triclinic silver dimolybdate in P-1 (under biaxial strain of +1% in the (100) plane) was studied in HSE, where its unit-cell parameter a equals 6.004 Å, its length of lattice vector b equals 7.809 Å, its c lattice constant equals 7.774 Å, its ρ_calc equals 5.389 g/cm³, its ⟨dNN⟩ equals 1.862 Å and its distance from oxygen to the closest atom in its first coordination shell equals 1.694 Å. Measurements on Ag2Mo2O7 (P-1) find a = 6.095, b = 7.501, c = 7.681 Å (single crystal, single-crystal XRD, on the paper's own axes).